Calculations on YTaAs in I4/mmm with hybrid DFT (HSE06) yield a volume of 20.3 Å³ per atom. With HSE12, we obtain for CdZn2W3Ge6 in Fmmm a volume of 15.9 Å³ per atom. With hybrid DFT (HSE06), we obtain for AgMg4Zn in Cmmm a volume of 19.8 Å³ per atom. With PET-MAD-S 1.6 (machine-learned potential), we obtain for beta-Ga2O3 in C2/m a volume of 10.5 Å³ per atom. Experiment gives it a volume of 10.44 Å³/atom (273 K, diffraction). Calculations on ReTiB2 in Amm2 with PET-OMat-S (machine-learned potential) yield a volume of 10.1 Å³ per atom. With AM05, we obtain for ScCdGaAl in Pmmm a volume of 18.0 Å³ per atom. With DFT-LDA, we obtain for chalcopyrite CuInS2 in I-42d a volume of 20.1 Å³ per atom. Experiment gives CuInS2 (I-42d) a volume of 21.22 Å³/atom (diffraction). With DFT-LDA, we obtain for D03 YMg3 a volume of 22.9 Å³ per atom. With DFT (r2SCAN), we obtain for Pd3Ba2P in Pmm2 a volume of 25.3 Å³ per atom. With PET-OMat-S (machine-learned potential), we obtain for NbLi3S3Te in R3m (ε_biax = -1% in the (0001) plane) a volume of 29.5 Å³ per atom. With DFT (r2SCAN), we obtain for rhombohedral germanium(II) telluride (-1% strain applied along the [1-100] axis) a volume of 27.9 Å³ per atom. When unstrained GeTe (Fm-3m) is measured, the volume is 27.27 Å³/atom (diffraction). Calculations on B20 RuGe with hybrid DFT (HSE06) yield a volume of 14.1 Å³ per atom.